- MgZn3O4 (space group P3m1), (11-20) surface, 6.4 Å film: HSE06@PBE theoretical Eg 3.6 eV [experiment: MgZn3O4 (alloy, P63mc): band gap = 3.83 eV (film, optical absorption)]
- (10-10)-oriented Pb4S3Se surface (space group R-3m), 6.2 Å thin film: DFT (PBE) theoretical Eg 0.3 eV
- Al5AsP2Sb2 (space group P1): DFT (PBE) theoretical Eg 1.2 eV
- PbGeAs2 (space group Cm): HSEsol (remark: doubtful: the step to a band edge, which was taken from another method's bands, may not hold here) theoretical Eg 0.0 eV